Simulation summary

- Sn$_2$AuPdAg$_4$ [Pm, monoclinic]: SevenNet-l3i5 (machine-learned potential) volume 18.9 Å³ per atom
- GaFeMo [I4mm, tetragonal], ε_[001] = +3.6%, uniaxial: DFT (PBEsol) (remark: doubtful) volume 13.0 Å³ per atom
- hafnium nitride (HfN) [P6$_3$/mmc, hexagonal]: rev-vdW-DF2 calculated band gap 0.00 eV [expt.: HfN (Fm-3m): band gap 0 eV (a metal, no gap)]
- Th2BiN2 [I4/mmm], at 4 GPa: PET-OMat-S (machine-learned potential) volume 22.4 Å³ per atom [expt.: Th2BiN2 (I4/mmm) at ambient pressure: volume 22.62 Å³/atom (diffraction)]